MACE-MPA-0 (machine-learned potential) run on PtCo2RuSi8 (space group Pmmm, orthorhombic) finished: lowest Γ-point phonon frequency excluding acoustic modes (imaginary reported as negative) = 53.72 1/cm
DFT-PBEsol run on α-caesium chloride (space group Pm-3m, cubic), (111)-plane biaxial strain: +1.5% finished: lowest Γ-point phonon frequency excluding acoustic modes (imaginary reported as negative) = 81.98 1/cm, mean electronic dielectric constant ε∞ = 2.936 [measured: unstrained CsCl (Pm-3m): electronic permittivity = 2.6]
DFT-PBEsol run on L10 NiCu (space group P4/mmm), +4.5% biaxial strain in the (100) plane finished: lowest Γ-point phonon frequency excluding acoustic modes (imaginary reported as negative) = 168.8 1/cm
DFT-PBE run on elpasolite cesium lithium yttrium chloride (space group Fm-3m, cubic) finished: lowest Γ-point phonon frequency excluding acoustic modes (imaginary reported as negative) = 43.91 1/cm, mean electronic dielectric constant ε∞ = 2.878, n∞ (orientational average) = 1.696, optical birefringence (extraordinary minus ordinary) = 0.000 [measured: refractive index = 1.81 (at 305 nm)]
DFT-PBE run on NbTl3Se4 (space group I-43m, cubic) finished: lowest Γ-point phonon frequency excluding acoustic modes (imaginary reported as negative) = 26.80 1/cm, mean electronic dielectric constant ε∞ = 7.711, n∞ (orientational average) = 2.777, optical birefringence (extraordinary minus ordinary) = 0.000
PET-OMAD-S (machine-learned potential) run on Cd2Zn2S3Se (space group P3m1), +3% biaxial strain in the (0001) plane finished: lowest Γ-point phonon frequency excluding acoustic modes (imaginary reported as negative) = 31.53 1/cm
GFN1-xTB (tight binding) run on Si4GeSn3 (space group P2, monoclinic) finished: lowest Γ-point phonon frequency excluding acoustic modes (imaginary reported as negative) = 29.39 1/cm
WC run on carbon (C), 2D form, ε_biax = -1.6% in plane finished: lowest Γ-point phonon frequency excluding acoustic modes (imaginary reported as negative) = 871.6 1/cm
DFT-PBEsol run on Cd2Be2SeTe3 (space group C2, monoclinic) finished: lowest Γ-point phonon frequency excluding acoustic modes (imaginary reported as negative) = 49.10 1/cm, mean electronic dielectric constant ε∞ = 8.109, n∞ (orientational average) = 2.848
DFT-PBEsol run on 2H-CuScO2, ε_biax = +2.4% in the (10-10) plane, all other strains zero finished: lowest Γ-point phonon frequency excluding acoustic modes (imaginary reported as negative) = 63.53 1/cm
DFT-PBEsol run on InScO3 (space group R-3), on the lattice of InGaO3 finished: lowest Γ-point phonon frequency excluding acoustic modes (imaginary reported as negative) = 146.0 1/cm, mean electronic dielectric constant ε∞ = 4.598, n∞ (orientational average) = 2.144, optical birefringence (extraordinary minus ordinary) = -0.060
PET-OMat-S (machine-learned potential) run on Ti2SiGe (space group P2/m), -3.6% uniaxial strain along [100] finished: lowest Γ-point phonon frequency excluding acoustic modes (imaginary reported as negative) = 96.36 1/cm
DFT-PBE run on TiGe3O8 (space group C2/m, monoclinic) finished: lowest Γ-point phonon frequency excluding acoustic modes (imaginary reported as negative) = 109.7 1/cm
PET-MAD-S 1.6 (machine-learned potential) run on HfSnO4 (space group Cmmm), -1.5% uniaxial strain along [010] finished: lowest Γ-point phonon frequency excluding acoustic modes (imaginary reported as negative) = 112.6 1/cm
PBE+D3(BJ) run on Sb2Se2Te (space group R-3m, rhombohedral), (0001)-plane biaxial strain: +3% finished: lowest Γ-point phonon frequency excluding acoustic modes (imaginary reported as negative) = 55.06 1/cm
MACE-MPA-0 (machine-learned potential) run on cubic potassium niobium oxide, (001)-plane biaxial strain: -2% finished: lowest Γ-point phonon frequency excluding acoustic modes (imaginary reported as negative) = -250.5 1/cm
DFT (LDA) run on Ge2SSe (space group Pmn21, orthorhombic) (remark: doubtful: it relaxed to a cell whose proportions differ from the given one's by over 8%) finished: lowest Γ-point phonon frequency excluding acoustic modes (imaginary reported as negative) = 41.97 1/cm
SevenNet-0 (machine-learned potential) run on SnSiO4 (space group P21, monoclinic) finished: lowest Γ-point phonon frequency excluding acoustic modes (imaginary reported as negative) = 80.91 1/cm
PET-MAD-S 1.6 (machine-learned potential) run on cubic LaAlO3 (space group Pm-3m), +1.5% biaxial strain in the (111) plane finished: lowest Γ-point phonon frequency excluding acoustic modes (imaginary reported as negative) = 127.8 1/cm
DFT-PBE run on PbFCl-type zirconium oxide sulfide, (001)-plane biaxial strain: +0.75% finished: lowest Γ-point phonon frequency excluding acoustic modes (imaginary reported as negative) = 158.7 1/cm
MACE-MPA-0 (machine-learned potential) run on HfSiC2 (space group P3m1, trigonal) finished: lowest Γ-point phonon frequency excluding acoustic modes (imaginary reported as negative) = -206.4 1/cm
DFT-PBEsol run on Pb2ScVO6 (space group Amm2) finished: lowest Γ-point phonon frequency excluding acoustic modes (imaginary reported as negative) = 48.28 1/cm
MACE-MPA-0 (machine-learned potential) run on Zr3GeO8 (space group P-43m, cubic) finished: lowest Γ-point phonon frequency excluding acoustic modes (imaginary reported as negative) = 120.0 1/cm
SevenNet-l3i5 (machine-learned potential) run on Sr2PbTiO6 (space group Fm-3m) finished: lowest Γ-point phonon frequency excluding acoustic modes (imaginary reported as negative) = -166.1 1/cm